Computed values

Formula	Symmetry	System	Method	Calculated bandgap energy [eV]	lab value
Na₄CdAs₂	R-3m	ε_biax = +2.4% in the (0001) plane	DD-RSH-CAM	1.35	-
2H-niobium diselenide	P6₃/mmc	+4.5% [1-100] uniaxial strain, lateral dimensions fixed	MS-B86bl	0.00	unstrained NbSe2 (2H, P63/mmc): band gap = 0 eV (a metal, no gap)
bcc tantalum metal	-	[001], [110] shear strain component = +1.12%	DFT-HSE06	0.00	unstrained Ta (Im-3m): band gap = 0 eV (a metal, no gap)
RbMnSb	P4/nmm	-	DFT-HSE06	1.63	-
CsKIn₂F₆	R3	-	RS-DDH	5.49	-
CrAuSe₄	P2/m	120° spiral magnetic order	DFT-PBEsol	0.00	-
Ba2MnNbO6	Fm-3m	no spin	DFT-r2SCAN	0.00	-
Rh₅GaAs	P4/mmm	-	AM05+SOC	0.00	-
Pd₅In	C2/m	-	optB88-vdW	0.00	-
Nb₂TiZr₂N₅	R3m	-	SCAN+rVV10	0.00	-
Hf₈Cr	I4/mmm	-	DFT-HSE06	0.00	-
Ta₃NbO₁₀	Cm	under 4 GPa pressure	GW (G0W0@PBEsol)	3.28	-
C18H8N4O2	C2/m	+2% uniaxial strain along [100]	DFT (LDA)	1.20	-
MoMnRuZn	F-43m	-	PBEsol+DMFT	0.00	-
C₄Br₂F₆Te	C2/c	under 1.5 GPa pressure	HSE06+D3	3.51	-
KNaSr₂Cl₆	R3	-	DFT-r2SCAN	6.04	-